Benchmark for TlInSe2 (I4/mcm)

### Electron mobility at 300 K
| source | value | notes |
|---|---|---|
| AMSET without the carriers' screening of phonons (r2SCAN's bands fitted to HSE06's, with spin-orbit coupling) | 25 cm²/(V s) | calculated |
| expt. | 225 cm²/(V s) | - |

### Lattice constant c
| source | value | notes |
|---|---|---|
| DFT-LDA | 6.711 Å | calculated |
| expt. | 6.847 Å | - |

### Density
| source | value | notes |
|---|---|---|
| HSE06+D3 | 7.46 g/cm³ | calculated |
| DFT-LDA | 7.68 g/cm³ | calculated |
| expt. | 7.18 g/cm³ | tetragonal, single crystal, 293 K |

### Direct gap
| source | value | notes |
|---|---|---|
| r²SCAN | 1.04 eV | calculated |
| HSE | 0.83 eV | calculated |
| LDA (VWN) | 0.21 eV | calculated |
| HSE06+D3 | 0.93 eV | calculated |
| GGA-PBE | 0.74 eV | calculated |
| r2SCAN+rVV10 | 0.67 eV | calculated |
| GGA-PBEsol | 0.23 eV | calculated |
| GW (G0W0@PBE) | 0.94 eV | calculated |
| DFT-LDA | 0.16 eV | calculated |
| expt. | 1.36 eV | smallest direct gap, TlSe type, single crystal, forbidden direct transition fit, optical absorption |

### C33
| source | value | notes |
|---|---|---|
| r²SCAN | 81.05 GPa | calculated |
| GGA-PBE | 68.65 GPa | calculated |
| DFT-LDA | 87.01 GPa | calculated |
| PET-OMat-S (machine-learned potential) | 67.15 GPa | calculated |
| expt. | 83.54 GPa | single crystal, ultrasonic pulse-echo overlap |

### Lattice constant a
| source | value | notes |
|---|---|---|
| DFT-LDA | 7.558 Å | calculated |
| expt. | 8.075 Å | diffraction |
| expt. | 8.084 Å | TlSe type, 298 K, X-ray powder diffraction |
| expt. | 8.064 Å | diffraction |

### C12
| source | value | notes |
|---|---|---|
| GGA-PBE | 15.03 GPa | calculated |
| PET-OMat-S (machine-learned potential) | 13.88 GPa | calculated |
| r²SCAN | 16.85 GPa | calculated |
| DFT-LDA | 22.08 GPa | calculated |
| expt. | 12.59 GPa | single crystal, ultrasonic pulse-echo overlap |

### C44
| source | value | notes |
|---|---|---|
| PET-OMat-S (machine-learned potential) | 6.06 GPa | calculated |
| GGA-PBE | 8.2 GPa | calculated |
| r²SCAN | 11.74 GPa | calculated |
| DFT-LDA | 15.61 GPa | calculated |
| expt. | 11.88 GPa | single crystal, ultrasonic pulse-echo overlap |

### C13
| source | value | notes |
|---|---|---|
| GGA-PBE | 11.4 GPa | calculated |
| DFT-LDA | 22.92 GPa | calculated |
| r²SCAN | 15.25 GPa | calculated |
| PET-OMat-S (machine-learned potential) | 11.5 GPa | calculated |
| expt. | 8.93 GPa | single crystal, ultrasonic pulse-echo overlap |